Simulation summary

According to DFT (PBE), W3GaN (Pm-3m) has an electronic density of states near the Fermi level (within about 0.2 eV) of 0.504 states/eV per atom.

At the DFT (PBE) level, CuZr (Cm) (+1.5% biaxial strain in the (001) plane, other dimensions held) shows a calculated band gap of 0.00 eV.

At the rev-vdW-DF2 level, half-Heusler titanium cobalt antimonide (at 4 GPa) (remark: without LO-TO splitting) shows a highest phonon wavenumber at q = 0 (without LO–TO splitting) of 265 cm^-1. Experiment gives TiCoSb (half-Heusler, F-43m) at ambient pressure a highest zone-centre phonon of 264 cm⁻¹ (300 K, Raman spectroscopy).

According to SevenNet-0 (machine-learned potential), Rb2PbCl6 (Fm-3m) has a volume of 32.7 Å^3/atom. As measured, it has a volume of 29.43 Å³/atom (diffraction).

According to r2SCAN+rVV10, indium(III) oxide (In2O3) (P3_121) (+1% biaxial strain in the (11-20) plane, other dimensions held) has an electron band mass of 0.14 m_e. Experimentally, unstrained In2O3 (Ia-3) has an electron mass of 0.3 m_e (crystalline).

At the r2SCAN+SOC level, CuAu-ordered Ga2SbAs (P-4m2) (+1% biaxial strain in the (001) plane, other dimensions held) shows an energy relative to the unstrained structure of 2.236 meV atom⁻¹ and an average in-plane normal stress (+ tensile, − compressive) of 1.327 GPa.

At the DFT (r2SCAN) level, Ti4GaC2Bi (P-6m2) (+0.75% uniaxial strain along [0001]) shows an electronic density of states near the Fermi level (within about 0.2 eV) of 0.449 states/eV per atom.

According to DFT (PBEsol), calcium nitride chloride (Ca2NCl) (R-3m) (-1% uniaxial strain along [0001]) has a mean ε_trans of 0.184 %.